First-principles data

With DFT-r2SCAN, we obtain for Pd substituting for P (site 1 of 4) in β-ZnP2 in P21/c (1 in 32) a theoretical largest eigenvalue gap in the neighborhood of the Fermi level of 0.274 eV and a theoretical occupied-unoccupied gap of 0.274 eV. Experimentally, undoped ZnP2 (P21/c) has a band gap of 1.6 eV (a direct gap, at an unstated temperature, from exciton absorption spectra).
With r²SCAN+rVV10, we obtain for the Fe<sub>Ti</sub> defect in monoclinic dibarium titanate (sublattice concentration 1/4) a total magnetization of the cell of 4 μ_B and a largest on-site spin moment of 2.914 μ_B.
Calculations on orthorhombic Co<sub>4</sub>In<sub>3</sub>Sn<sub>4</sub>Pb in Amm2, No. 38 with DFT-r2SCAN yield a mean bond length at the Pb site for 4-fold coordination of 2.780 Å.
With r²SCAN+D3(BJ)-ATM, we obtain for the (10-11) face of rhombohedral Ca<sub>4</sub>S<sub>3</sub> in R-3m, No. 166 (10.2 Å slab) a surface energy per unit area of 1.21 J m⁻².
Calculations on cubic CaPtGe in P2<sub>1</sub>3, No. 198 with PET-OMat-S (machine-learned potential) yield a wavenumber of the lowest-lying optical phonon at the Brillouin zone centre (negative if imaginary) of 34.61 cm⁻¹.
Calculations on the Mo<sub>W</sub><sup>0</sup> defect in trigonal WMo<sub>2</sub>S<sub>5</sub>Te in P3m1, No. 156 (simulation box of 63 atoms) with DFT (LDA) yield a theoretical occupied-unoccupied gap of 0.095 eV.
Calculations on the N<sub>i</sub><sup>0</sup> defect in monoclinic Pt<sub>2</sub>Cu<sub>3</sub> in Pm, No. 6 (simulation box of 30 atoms) with SG4 yield a density of states within about 0.4 eV of the Fermi energy of 0.573 states/eV per atom.
With vdW-DF2, we obtain for the (1 0 0) face of tetragonal Cu<sub>2</sub>InAlSe<sub>4</sub> in I-42m, No. 121 (11.3 Å slab) a theoretical E<sub>gap</sub> of 0.49 eV.
Calculations on vanadium substituting for cadmium in stannite Cu<sub>2</sub>CdSiTe<sub>4</sub> (sublattice concentration 1/4) with DFT-r2SCAN yield a lattice parameter along the a axis of 6.145 Å, a c-axis lattice parameter of 11.78 Å, a ⟨d<sub>NN</sub>⟩ (dopant site, 4-fold coordination) of 2.728 Å and a relative change in volume per atom of -0.759 %.
With DFT-HSE06, we obtain for neptunium on the uranium site in α-UH2O4 (1 in 8) a theoretical occupied-unoccupied gap of 3.427 eV, a total magnetization of the cell of 1 μ_B and a largest on-site spin moment of 1.126 μ_B.
Calculations on the (100) surface of Co5Pd2 in C2/m (8.4 Å film) with MEAM (force field) yield a surface energy per unit area of 2.01 J m⁻².
Calculations on a (110)-oriented film of TiAu<sub>2</sub>Al (roughly 9 Å in thickness, outermost Al sites occupied by Tl) with TASK yield a density of states within about 0.2 eV of the Fermi energy of 0.601 states/eV per atom.
Calculations on a neutral Ta-on-V antisite in TaVW4Mo2 in P-4m2 (32-atom cell, from the pure elements) with PET-MAD-S 1.6 (machine-learned potential) yield a defect formation enthalpy ΔH<sub>f</sub> of 0.06 eV.
With r²SCAN+D3(BJ)-ATM, we obtain for monoclinic Na<sub>2</sub>LaBiTe<sub>4</sub> in P2/m, No. 10 a theoretical largest eigenvalue gap in the neighborhood of the Fermi level of 1.605 eV and a theoretical occupied-unoccupied gap of 1.605 eV.
Calculations on the (0 1 0) face of orthorhombic Ba<sub>2</sub>SeTe in Pmmn, No. 59 (16.9 Å slab) with SCAN+rVV10 yield an E<sub>vac</sub> − E<sub>CBM</sub> of 2.44 eV.
With DFT (LDA), we obtain for spinel cadmium indium oxide in Fd-3m, No. 227 a theoretical largest eigenvalue gap in the neighborhood of the Fermi level of 0.945 eV and a theoretical occupied-unoccupied gap of 0.945 eV.
With DFT-HSE06, we obtain for a (001) film of Co2Ag2Cu (about 11 Å thick (on the ordered crystal's own axes), with In for the outermost Ag) a density of states within about 0.2 eV of the Fermi energy of 0.218 states/eV per atom, a DOS spin polarization near E<sub>F</sub> of 2.44 % and a largest on-site spin moment of 2.191 μ_B.
With DFT (LDA), we obtain for the (11-20) face of rhombohedral ZnInAsSe in R3m, No. 160 (4.2 Å slab) a theoretical min. direct gap of 2.077 eV.
Calculations on the (10-10) surface of Hf3RhPd2Al3 in P-62m (12.4 Å film) with DFT-r2SCAN yield a surface energy per unit area of 2.11 J m⁻².
With BEEF-vdW, we obtain for the Cu<sub>Mn</sub> defect in rhombohedral MnGa<sub>4</sub> in R-3m, No. 166 (sublattice concentration 1/6) a density of states within about 0.4 eV of the Fermi energy of 0.429 states/eV per atom, a DOS spin polarization near E<sub>F</sub> of 10.33 %, a total magnetization of the cell of 3.154 μ_B and a largest on-site spin moment of 1.381 μ_B.
Calculations on a 2D slab of orthorhombic astatine in Cmce, No. 64 (2L) with PET-MAD-S 1.6+D3(BJ) (machine-learned potential) yield a cleavage energy E<sub>cl</sub> of 0.27 J m⁻².
With optB86b-vdW+SOC, we obtain for orthorhombic Mn<sub>3</sub>Fe<sub>2</sub>Ge<sub>3</sub> in Fmmm, No. 69 a total magnetic moment per atom of 0.39 Bohr magnetons per atom.
Calculations on the Hf<sub>Co</sub> defect in γ′-TaCo<sub>3</sub> (sublattice concentration 1/24) with DFT-HSE06 yield a density of states within about 0.4 eV of the Fermi energy of 0.338 states/eV per atom.
With MVS, we obtain for orthorhombic copper metagermanate in Pmma, No. 51 (remark: not the ground state; doubtful: the run may have ended in a false, metastable or unconverged electronic or spin state) a largest on-site spin moment of 0.007 μ_B.